Calculated properties

orthorhombic SrCa3Te2S2 (Cmmm, no. 65) was studied in vdW-DF-cx, where its average volume per atom equals 28.3 A^3/atom. As measured, SO3 (Pna21) has a volume of 14.34 Å³/atom (diffraction). orthorhombic SO3 (Pnna, no. 52) was studied in DFT-r2SCAN, where its average volume per atom equals 8.4 A^3/atom.